Simulation summary

At the DFT-PBEsol level, WTiO<sub>4</sub> (100) (Imm2) (4.0 Å slab) shows a computed band gap of 0.41 eV.

According to DFT-PBEsol, MnNiAl<sub>2</sub> (110) (P4/mmm) (7.9 Å slab) has a density of states within about 0.2 eV of the Fermi level of 0.543 states/eV per atom, a spin polarisation near the Fermi level of -28.09 % and a largest spin moment on one atom of 2.995 μB.

According to DFT-PBE, NiCuAl (11-20) (P3m1) (5.3 Å slab) has a computed band gap of 0.00 eV.

According to HSEsol, Al<sub>2</sub>CS (11-20) (R3m) (3.4 Å slab) has an ionization energy of 5.34 eV.

At the DFT-PBE level, neutral antisite Ta on the Al sublattice (next to 8 Al, 3 Nb and 1 Ta) in ordered Ta<sub>0.5</sub>Nb<sub>0.5</sub>Al<sub>3</sub> (C2/m) (24 atoms per supercell) shows a density of states within about 0.4 eV of the Fermi level of 0.323 states/eV per atom.

At the DFT-PBE level, Cd<sub>3</sub>GeS<sub>4</sub> (R3m) shows a volume of 20.7 Å³/atom.

At the HSE06@PBE level, a free-standing 2D crystal of SiGe<sub>5</sub>P<sub>6</sub> (remark: doubtful: the result may have an error that comes from the set-up or the analysis) shows an electron affinity of 3.80 eV.

According to DFT-PBEsol, neutral antisite Ga on the Al sublattice in ordered Ga<sub>0.8</sub>Al<sub>0.2</sub>As (R3m) (40 atoms per supercell) has a computed widest gap near the Fermi level of 0.532 eV and a computed gap between filled and empty levels of 0.532 eV. Experimentally, Ga0.8Al0.2As (alloy, F-43m) has a band gap of 1.7 eV (film, host layers of quantum well solar cell).

According to PET-OMat-S (machine-learned potential), PdSe2 (Pa-3) has a volume of 20.6 Å³/atom. As measured, PdSe2 (Pbca) has a volume of 21.20 Å³/atom (diffraction).

At the DFT-r2SCAN level, Hg<sub>3</sub>STe<sub>2</sub> (P3m1) shows a computed band gap of 0.00 eV.

According to SevenNet-l3i5 (machine-learned potential), ordered Cs<sub>0.75</sub>K<sub>0.25</sub>Br (Im-3m) has a shear modulus (Hill average) of 6.33 GPa, a Young's modulus (Hill average) of 16.51 GPa, a highest zone-centre vibration of the computed cell of 77.27 cm⁻¹, a Poisson's ratio (Hill average) of 0.305, a longitudinal speed of sound in a polycrystal of 2.412 km/s and a transverse speed of sound in a polycrystal of 1.277 km/s.

At the HSE06+D3(BJ)-ATM level, HfPtS<sub>2</sub>Se<sub>2</sub> (110) (Imm2) (15.8 Å slab) shows an electron affinity of 5.26 eV.